WC run on hcp osmium, Ag on a lattice site, doped with 6.25% silver and biaxially strained by +1.5% in the (0001) plane finished: density of states within about 0.4 eV of the Fermi level = 0.730 states/eV per atom
GGA-PBE run on BC8 germanium, Si on a lattice site, 1/32 substitution finished: lattice constant a = 7.049 Å, mean distance from the doped site to its 4 nearest neighbours = 2.462 Å, change in volume per atom = -0.572 %
GGA-PBEsol run on hexagonal Ti2Ga (10-10) surface (P63/mmc), slab thickness = 7.7 Å finished: density of states within about 0.2 eV of the Fermi level = 1.606 states/eV per atom
GGA-PBE run on WMo2Si6 (C222), (001) surface, 6.6 Å film (remark: doubtful: it includes the strain energy of another functional's geometry) finished: surface energy = 1.99 J/m²
MACE-MPA-0 (machine-learned potential) run on monoclinic Sc3AlIn2N6 (C2/m) finished: bulk modulus = 185 GPa
GGA-PBE run on fluorite-type SrCl2 (Fm-3m), (110) surface, 7.3 Å film (remark: doubtful: it includes the strain energy of another functional's geometry) finished: surface energy = 0.28 J/m²
HSE run on trigonal ordered Zn0.5Hg0.5S0.5Se0.5 (11-20) surface (P3m1), slab thickness = 6.2 Å finished: calculated smallest direct gap = 2.511 eV
HSE06@PBE run on rhombohedral sodium bismuth disulfide (11-20) surface (R-3m), slab thickness = 4.0 Å finished: calculated smallest direct gap = 3.316 eV [expt.: NaBiS2 (alloy, Fm-3m): band gap 1.4 eV (nanostructure, optical absorption)]
GGA-PBE run on tetragonal Ta2Se (P4/nmm) finished: formation energy = -0.44 eV per atom
GGA-PBEsol run on monoclinic Ti5VN6 (100) surface (C2/m), slab thickness = 18.8 Å finished: density of states within about 0.2 eV of the Fermi level = 0.454 states/eV per atom
GGA-PBEsol run on TaNb4N5 (Amm2) finished: density of states within about 0.4 eV of the Fermi level = 0.117 states/eV per atom
vdW-DF run on tetragonal zirconium oxide (100) surface (P42/nmc), slab thickness = 9.1 Å finished: surface energy = 1.52 J/m² [expt.: ZrO2 (tetragonal, P42/nmc): mean surface energy 0.9 J/m² (powder, nanostructure, surface enthalpy, nanocrystalline, area from XRD crystallite size, oxide melt solution calorimetry)]
r²SCAN run on tetragonal Ti3Pd5 (110) surface (P4/mmm), slab thickness = 4.7 Å finished: work function = 4.38 eV
PET-OMat-S (machine-learned potential) run on orthorhombic ordered Ba0.5Ca0.5Al4 (Cmmm), K on the Ba site, 1/4 substitution finished: substitution energy = 1.36 eV
GGA-PBEsol run on hexagonal ScHf5 (10-10) surface (P-62m), slab thickness = 14.3 Å finished: surface energy = 2.15 J/m²
GGA-PBE run on cubic disodium telluride (Fm-3m), neutral missing Na atom, supercell of 24 atoms finished: mean outward shift of the defect site's first shell of neighbours = 0.067 Å, largest shift of a host atom = 0.114 Å